First-principles data

| Compound | Symmetry | System | Functional | Remark | Result | experiment |
|---|---|---|---|---|---|---|
| In3P2As | I4/mmm, No. 139 | - | PET-MAD-S 1.6 (machine-learned potential) | - | E_f -0.11 eV atom⁻¹ | - |
| VNbSe4 | Cmmm | (100) surface, 4.3 Å film | DFT-LDA | doubtful | net spin moment 0.00 μB per atom | - |
| zincblende gallium phosphide | F-43m, No. 216 | (110) slab, 13.5 Å film | DFT (PBE) | - | valence band maximum below the vacuum level 5.35 eV | ionisation energy = 6.01 eV ((110) face) |
| CdMgSe2O8 | C2/m, No. 12 | - | PBE+D3 | - | electron band mass 0.41 mₑ | - |
| Pb2Cs2Cl3I2Br | Pmmm, No. 47 | - | DFT-LDA | - | volume per atom 38.7 A^3/atom | - |
| ZnMgSSe | P3m1, No. 156 | neutral H interstitial, 36-atom cell, from the pure elements | PET-OMat-S (machine-learned potential) | - | E_f 1.35 eV | - |
| B3N2P | P3m1 | Ge substituting for P, 1 in 4 | DFT (PBEsol) | - | substitutional energy 2.02 eV | - |
| LiSbSe2 | P21/m, No. 11 | (010) slab, 14.4 Å film | DFT (PBE) | - | valence band maximum below the vacuum level 4.91 eV | - |
| sodium tetrachlorobismuthate | C2/m, No. 12 | - | DFT-LDA | doubtful: it includes the strain energy of another functional's geometry | E_f -1.40 eV atom⁻¹ | - |
| Ge2SeTe | Pmc21, No. 26 | sheet, 1 layer | r2SCAN+rVV10 | doubtful | electron affinity 3.40 eV | - |
| GaAl3O6 | Cm, No. 8 | - | DFT (PBE) | - | unit cell dimension a 12.10 Å; b lattice parameter 2.982 Å; c 5.720 Å | - |
| VWTa2Ge2Si6 | I4mm | - | MACE-MPA-0 (machine-learned potential) | - | E_f -0.31 eV atom⁻¹ | - |